First-principles data

With PET-OMat-S (machine-learned potential), we obtain for Cu3Al in P4/mmm, no. 123 (-3% axial strain in the [001] direction) (remark: without LO-TO splitting) a top zone-centre optical mode of 291 cm⁻¹.

Calculations on orthorhombic CrVO4 (biaxial ε_∥ = +2.4%, (010) plane) with DFT-PBEsol (remark: not the ground state) yield a cell volume per atom of 11.6 Å³/atom. In experiments on unstrained CrVO4 (Cmcm), the volume is 11.38 Å³/atom (diffraction).

With hybrid DFT (HSE06), we obtain for a two-dimensional crystal of Bi2SeTe2 a calculated minimum direct band gap of 1.706 eV.

With DFT-PBEsol, we obtain for TiTaAl6 in Cmmm (-3% biaxial strain in the (001) plane, other dimensions held) an electronic density of states near the Fermi level (within about 0.2 eV) of 0.295 states/eV per atom, an E_strained − E_unstrained of 32.45 meV per atom and a mean in-plane stress σ_∥ (positive = tensile) of -11.83 GPa.